Calculated properties

r²SCAN+rVV10 gives C₁₂H₁₂N₂O₂ in #14 an energy above hull of 209 meV/atom, a cohesive energy of 5.00 eV/atom and a density of 1.52 g/cm³.
DFT (r2SCAN) gives MgNb₂Co₃Sb₃ in #9 a bulk over shear modulus of 1.71, a longitudinal sound speed of 5.73 km/s, a transverse sound speed of 3.28 km/s, a mean sound speed of 3.65 km/s, a Debye temperature of 419 K and a minimum lattice thermal conductivity of 1.0 W/(m K).
DFT (r2SCAN) gives In₅Al in #8 an energy of formation of 0.07 eV per atom.
r²SCAN+SOC gives K3Mg2PaSe6 in C2/m a r2SCAN gap with the coupling of 1.75 eV.
hybrid DFT (HSE06) predicts that FrHgAs in P63/mmc has a theoretical band gap with spin-orbit coupling of 0.22 eV.
r²SCAN+rVV10 predicts that C12H9GdN2O8 in Cc has an electrons per atom (filled shells, Gd 4f) of 7.1, a band centre from the valence band top (filled shells, Gd 4f) of -3.14 eV, an electrons per atom (filled shells, C 2p) of 2.4, a band centre from the valence band top (filled shells, C 2p) of -5.52 eV, an electrons per atom (filled shells, O 2p) of 4.8 and a band centre from the valence band top (filled shells, O 2p) of -4.06 eV.
DFT (r2SCAN) gives AcAg₂BS₄ in #23 an electrons per atom (filled shells, Ag 4d) of 9.8, a band centre from the valence band top (filled shells, Ag 4d) of -4.55 eV, an electrons per atom (filled shells, Ac 6d) of 1.8, an electrons per atom (filled shells, Ac 5f) of 0.4, a band centre from the valence band top (filled shells, Ac 5f) of -3.54 eV and an electrons per atom (filled shells, B 2p) of 2.3.
r²SCAN+rVV10 shifted to the HSE06 gap predicts that C14H8Br2N2O2Re in P-1 has a theoretical onset above band gap of 0.02 eV, an onset of direct absorption at 10 per μm of 2.53 eV, a direct absorption at 589 nm of 0.00 per μm and an efficiency of an ideal solar cell 0.5 μm thick by direct absorption of 18.8 %.
r²SCAN+U gives Na₂CrCl₄ in #14 a hole mass (at 24° from a) of 7.6 m_e, a hole mass (along b) of 14 m_e and a hole mass (at 4° from [101]) of 19 m_e.
DFT (r2SCAN) predicts that LaAu₂Al in #62 has a plasma frequency of 2.66 eV, a rms Fermi velocity of 3.09 ×10⁵ m/s, a resistivity times mean free path of 23.8 ×10⁻¹⁶ Ω m², a lowest plasma frequency of 2.57 eV, a highest plasma frequency of 2.70 eV and a resistivity times mean free path along best axis of 21.8 ×10⁻¹⁶ Ω m².
hybrid DFT (HSE06) gives Ra(IO₃)₂ in #15 a theoretical band gap of 5.09 eV.
r²SCAN+rVV10 shifted to the HSE06 gap predicts that ZrP₂S₇ in #70 has a theoretical onset above band gap of 0.11 eV, an onset of direct absorption at 10 per μm of 3.58 eV, a direct absorption at 589 nm of 0.00 per μm and an efficiency of an ideal solar cell 0.5 μm thick by direct absorption of 10.2 %.
DFT (r2SCAN) gives Ni₃AgSb₈ in #148 a volume of 21.7 Å³ per atom.
r²SCAN+rVV10 shifted to the HSE06 gap predicts that SrB₂Cl₈ in #15 has a refractive index at 589 nm (perpendicular to the bc plane) of 1.71, a refractive index at 589 nm (along c) of 1.72 and a refractive index at 589 nm (along b) of 1.73.
r²SCAN+rVV10 gives germanium telluride (GeTe) in #62 a bulk over shear modulus of 1.81, a longitudinal sound speed of 2.74 km/s, a transverse sound speed of 1.55 km/s, a mean sound speed of 1.72 km/s, a Debye temperature of 168 K and a minimum lattice thermal conductivity of 0.35 W/(m K). As measured, GeTe (R3m) has a longitudinal speed of sound of 3437 m/s, a transverse speed of sound of 1.8 km/s (polycrystal, resonant ultrasound spectroscopy) and a mean speed of sound of 2.19 km/s (polycrystal, 295 K, ultrasonic pulse-echo). As measured, GeTe (rhombohedral, R3m) has a Debye temperature of 215.3 K (ceramic, 300 K, from elastic constants, derived from ultrasonic sound velocities).
r²SCAN+U predicts that distorted inverse spinel lithium copper vanadate has a mean Bader charge (Li) of 0.91 e, a mean Bader charge (Cu) of 1.27 e, a mean Bader charge (V) of 2.27 e and a mean Bader charge (O) of -1.11 e.
r²SCAN+rVV10 shifted to the HSE06 gap gives C₂₀H₂₂Mo₂N₂O₈ in #2 a refractive index at long wavelengths of 2.08, an electronic permittivity of 4.32, a refractive index at 589 nm of 2.01, a birefringence at long wavelengths of 0.797, a birefringence at 589 nm of 0.559 and an onset of direct absorption at 1 per μm of 1.24 eV.
r²SCAN+rVV10 gives CuC₁₀N₂H₆I₄Cl₂ in #2 a magnetisation of 0.027 T.
r²SCAN+U gives NpTa3O10 in Fddd a nearest neighbours (Ta–O) of 1.84 Å and a nearest neighbours (Np–O) of 1.85 Å.
DFT (r2SCAN) predicts that Ti₂Fe₂RuIrGa₂ in #115 has a theoretical band gap with spin-orbit coupling of 0.00 eV.
hybrid DFT (HSE06) predicts that CaAgScTe₃ in #11 has a theoretical least direct gap of 1.05 eV, a theoretical band gap with spin-orbit coupling of 0.75 eV and a theoretical least direct gap with spin-orbit coupling of 0.89 eV.
DFT (r2SCAN) predicts that HfNb₂Mn in #71 has a resistivity times mean free path along worst axis of 14.0 ×10⁻¹⁶ Ω m².
DFT (r2SCAN) gives the Mössbauer signal from 121Sb nuclei in Ti₁₀NiSb₅ in #97 a mean isomer shift against InSb of 2.37 mm/s.
DFT (r2SCAN) gives MgPd₉Bi₂ in #123 a mean Bader charge (Mg) of 1.61 e, a mean Bader charge (Pd) of -0.34 e and a mean Bader charge (Bi) of 0.72 e.